Calculated properties

Q: What does optB86b-vdW give for Ti2SbS (R3m)?
A: The volume is 17.7 Å³/atom.

Task: estimate the MS0 result for Al4N3P (P-43m, No. 215) (+1.5% biaxial strain in the (001) plane).
Answer: volume 12.8 Å³/atom

Q: What does DFT (r2SCAN) give for Hg3SeTe2 (I-4m2)?
A: The volume is 33.5 Å³/atom.

Q: What does PET-OMAD-S (machine-learned potential) give for fergusonite TaLuO4 (C2/c, No. 15)?
A: The volume is 11.8 Å³/atom.
Experimentally, TaLuO4 (P2/c) has a volume of 11.92 Å³/atom (diffraction).

Q: What does SevenNet-0 (machine-learned potential) give for GaIn2Te2Se (P-3m1, No. 164)?
A: The volume is 28.2 Å³/atom.

Task: estimate the DFT-PBEsol result for HfNb2N3 (P-6m2).
Answer: volume 10.7 Å³/atom

Task: estimate the vdW-DF2 result for Ti4ZrCu (P4/mmm).
Answer: volume 18.2 Å³/atom

Q: What does DFT (r2SCAN) give for BiLa3As2 (Immm, No. 71)?
A: The volume is 32.1 Å³/atom.

Q: What does LAK give for Ni3Pd3GeSi2 (P-6, No. 174)?
A: The volume is 13.4 Å³/atom.

Task: estimate the SevenNet-0 (machine-learned potential) result for SnGe5 (Imm2, No. 44).
Answer: volume 25.9 Å³/atom

Q: What does r2SCAN-L give for ordered Si0.5Ge0.5O2 (Cc, No. 9)?
A: The volume is 15.5 Å³/atom.

Task: estimate the DFT-PBEsol result for CsClF6 (R-3, No. 148) (+0.8% biaxial strain in the (0001) plane).
Answer: volume 17.9 Å³/atom